Simulation summary

Ga6AlPSb6 (space group Imm2) by DFT-LDA (remark: doubtful: the gap is so narrow that the bands may be crossed or inverted) → theoretical band gap 0.05 eV
TiW2Al6 (space group No. 21), pressurized to 9 GPa by GGA-PBEsol → density of states within about 0.2 eV of the Fermi level 0.774 states/eV per atom
face-centered cubic Ar by rMGGAC → theoretical smallest direct gap 10.35 eV [expt.: band gap 14.16 eV (solid)]
ZrIr2Co (space group No. 123), -2.4% biaxial strain parallel to (100) by GGA-PBEsol → mean Fermi velocity 4.114 10⁵ m/s, energy relative to the unstrained cell 23.53 meV/atom, mean in-plane stress, positive in tension -11.07 GPa
LiO2 (space group No. 136) by HSE → volume 10.1 Å³ per atom [expt.: LiO2 (Fm-3m): volume 8.59 Å³/atom (diffraction)]
SrSnO3 (space group No. 74), pressurized to 7.5 GPa by GGA-PBEsol → volume 12.7 Å³ per atom [expt.: SrSnO3 (Pnma) at ambient pressure: volume 13.13 Å³/atom (diffraction)]
ordered Hf0.75Ti0.25RhSi (space group No. 2) by r²SCAN → density of states within about 0.4 eV of the Fermi level 0.604 states/eV per atom, energy relative to the Pm order 0.439 meV/atom
BeMg2Te2Se (space group No. 8) by r²SCAN → bulk modulus 45 GPa
Cs3RbNa2BiAs (space group No. 156) by sX-LDA → theoretical band gap 0.20 eV
Ba2SrY3Ag3Sn3 (space group No. 44), +1% biaxial strain parallel to (100) by r²SCAN → theoretical band gap 0.00 eV
Li3Cu3P2S8 (space group No. 1) by GGA-PBEsol → theoretical band gap 1.71 eV
BaSnBi2 (space group No. 63), +3% biaxial strain parallel to (100) by MACE-MPA-0 (machine-learned potential) → volume 36.5 Å³ per atom
YInS2 (space group R-3m) by SCAN+rVV10 → volume 25.4 Å³ per atom
Ti4Mo3 (space group No. 8) by HSE → density of states within about 0.2 eV of the Fermi level 0.741 states/eV per atom
SrIrCo (space group No. 74) by r²SCAN → bulk modulus 102 GPa
Ba2FeNbO6 (space group Fm-3m) by GGA-PBEsol (remark: not the ground state) → net magnetic moment 0.49 μB per atom
LiIBr2 (space group No. 166) by HSE → formation energy -0.90 eV per atom
V3Cr3Sb2 (space group R32) by WC → density of states within about 0.2 eV of the Fermi level 0.812 states/eV per atom
ilmenite-type ZnTiO3 (space group R-3), +1% biaxial strain in the (0001) plane by GGA-PBEsol (remark: doubtful) → mean electron effective mass 3.19 electron masses
Ta4IrCu3 (space group Pmmm) by SG4 → density of states within about 0.2 eV of the Fermi level 0.744 states/eV per atom
PtCoO2 (space group No. 166), uniaxially strained by +1.5% along [0001] by r²SCAN → density of states within about 0.2 eV of the Fermi level 0.165 states/eV per atom, mean Fermi velocity 6.209 10⁵ m/s, energy relative to the unstrained cell 4.317 meV/atom, uniaxial stress, positive in tension 8.925 GPa
NaZr3O6 (space group No. 8) by GGA-PBEsol → density of states within about 0.2 eV of the Fermi level 0.332 states/eV per atom
InAl5P2As4 (space group No. 156) by GGA-PBEsol → formation energy -0.42 eV per atom
Cu2CdGeSeS3 (space group Cm), Cm order with 50% unlike pairs by HSE → density 4.826 g/cm³, mean distance to the nearest neighbour 2.314 Å, lattice constant a 11.01 Å, lattice constant b 7.757 Å, lattice constant c 7.853 Å, β of the conventional cell 90.37 °